monoclinic SrCaAg2F6 (space group P2_1/c) by r2SCAN meta-GGA -> formation energy -2.92 eV/atom
orthoferrite SmFeO3 by r2SCAN+U -> formation energy -2.84 eV/atom [experimental value: formation enthalpy -2.834 eV/atom (compiled experimental thermochemistry)]
tetragonal HfMnRh2 (space group P4/mmm) by r2SCAN meta-GGA -> formation energy -0.83 eV/atom
monoclinic K3La2CeTe6 (space group C2/m) by r2SCAN+rVV10 -> formation energy -1.72 eV/atom
rhombohedral KZn2NpCl8 (space group R-3) by r2SCAN+U -> formation energy -1.83 eV/atom
triclinic CsPu(SO4)2 (space group P-1) by r2SCAN meta-GGA -> formation energy -2.16 eV/atom
TiIrZn (space group P-3m1) by r2SCAN meta-GGA -> formation energy -0.71 eV/atom
LaAgIn2 (space group Cmcm) by r2SCAN meta-GGA -> formation energy -0.50 eV/atom
monoclinic CuScW2O8 (space group C2/c) by r2SCAN meta-GGA -> formation energy -2.43 eV/atom
Y2CoPdC (space group P4/mmm) by r2SCAN meta-GGA -> formation energy -0.57 eV/atom
Ti4In (space group Immm) by r2SCAN meta-GGA -> formation energy -0.11 eV/atom
rhombohedral FrNi2Se3 (space group R-3m) by r2SCAN+rVV10 -> formation energy -0.65 eV/atom
orthorhombic Cs2KScBi2 (space group Ibam) by r2SCAN+rVV10 -> formation energy -0.71 eV/atom
orthorhombic Ti2Zn3Ga3 (space group Pmmm) by r2SCAN meta-GGA -> formation energy -0.41 eV/atom
monoclinic Ce5Nb2O12 (space group C2/m) by r2SCAN+U -> formation energy -3.61 eV/atom
tetragonal BaAg2Si2 (space group I4/mmm) by r2SCAN meta-GGA -> formation energy -0.27 eV/atom